We ran G0W0@r2SCAN, plus r2SCAN's shift by spin-orbit coupling on K3CdB5O10 (P21/c) (on the r2SCAN structure) and found that its calculated least direct gap is 7.16 eV.
We ran r2SCAN0 on orthorhombic silicon phosphide (geometry from r2SCAN plus rVV10 nonlocal correlation) and found that its calculated band gap is 2.66 eV. As measured, it has a band gap of 1.71 eV.
When fluorite-type SrCl2 (Fm-3m) is calculated with DFT-PBEsol, the calculated least direct gap is 5.34 eV. As measured, it has a band gap of 7.5 eV (Cl K and L2).
We ran DFT-PBE on barium zinc oxysulfide (Cmcm) and found that its formation energy is -1.80 eV/atom.